DFT results

LuCoMnO4 [R3m] | DFT (PBE) (remark: doubtful) | density of states within about 0.2 eV of the Fermi level: 0.143 states/eV per atom | spin polarisation near the Fermi level: -46.19 %
TiTaRu2 [P4/mmm] | DFT (PBE) (remark: without LO-TO splitting) | highest zone-center phonon: 269 cm-1
Ag3CuNi2Sn2 [Pm] | DFT (r2SCAN) | volume: 15.9 Å³/atom
BaAgMnF6 [Cc] | DFT (r2SCAN) | magnetic moment: 0.45 μB/atom
Co2HfO5 [Cmcm] | PBE+U | calculated gap between filled and empty bands at the mesh's k-points, which can be wider than the band gap (0 if under 0.1 eV): 1.18 eV
B4 MgO | rVV10 | calculated band gap: 3.35 eV [measured: MgO (phase not stated): band gap = 7.8 eV (bulk value, approximate)]
YAlN2 [P4/mmm] | DFT (PBEsol) | formation energy: -1.14 eV/atom
rock-salt GaN | DFT (PBEsol) (remark: without LO-TO splitting) | highest zone-center phonon: 242 cm-1 [measured: GaN (F-43m): highest zone-centre phonon = 552 cm⁻¹]
Ba2SnTiO6 [Fm-3m] | SevenNet-l3i5+D3(BJ) (machine-learned potential) | energy relative to the P4/mmm structure: -11.95 meV/atom
Al2B2N3P [Pmm2] | SevenNet-0 (machine-learned potential) (remark: doubtful: it includes the strain energy of another functional's geometry) | formation energy: -0.27 eV/atom
Ir3RhAl4 [Im-3m] | DFT (r2SCAN) | volume: 13.4 Å³/atom
AgPd [P3m1], biaxial ε∥ = +2.4%, (11-20) plane | DFT (PBE) | volume: 16.9 Å³/atom
GeBi3SbSe7 [P3m1] | rev-vdW-DF2 | volume: 27.5 Å³/atom
LaIr3Si2 [P6/mmm], at 5 GPa | DFT (r2SCAN) | density of states within about 0.2 eV of the Fermi level: 0.232 states/eV per atom
ZrSe2 [P42/nmc] | GFN1-xTB (tight binding) | calculated smallest direct gap: 0.531 eV [measured: ZrSe2 (P-3m1): smallest direct gap = 1.61 eV]
V3BiO4F6 [I4/mmm] | DFT (r2SCAN) | magnetic moment: 0.00 μB/atom